BCl3 (P63/m): theory against experiment

### Lattice constant a
| source | value | notes |
|---|---|---|
| r2SCAN | 8.815 Å | calculated |
| HSE06+D3 | 6.255 Å | calculated |
| lab | 6.14 Å | BCl3 type, 90 K |
| lab | 6.08 Å | BCl3 type, 108 K |

### Lattice constant c
| source | value | notes |
|---|---|---|
| HSE06+D3 | 6.827 Å | calculated |
| r2SCAN | 2.886 Å | calculated |
| lab | 6.603 Å | BCl3 type, 90 K |
| lab | 6.55 Å | BCl3 type, 108 K |

### Volume
| source | value | notes |
|---|---|---|
| PBEsol+D3 | 23.51 Å³/atom | calculated |
| r²SCAN+D3(BJ) | 25.59 Å³/atom | calculated |
| WC | 24.44 Å³/atom | calculated |
| optB86b-vdW | 25.14 Å³/atom | calculated |
| r²SCAN+rVV10 | 24.8 Å³/atom | calculated |
| PBEsol+D3(BJ) | 24.3 Å³/atom | calculated |
| PET-MAD-S 1.6 (machine-learned potential) | 24.16 Å³/atom | calculated |
| vdW-DF3-opt2 | 24.33 Å³/atom | calculated |
| PET-OMat-S+D3(BJ) (machine-learned potential) | 26.75 Å³/atom | calculated |
| r²SCAN+D4 | 25.82 Å³/atom | calculated |
| r2SCAN | 27.75 Å³/atom | calculated |
| rVV10 | 24.62 Å³/atom | calculated |
| HSE06+D3 | 26.23 Å³/atom | calculated |
| r²SCAN+D3(BJ)-ATM | 25.84 Å³/atom | calculated |
| lab | 26.21 Å³/atom | diffraction |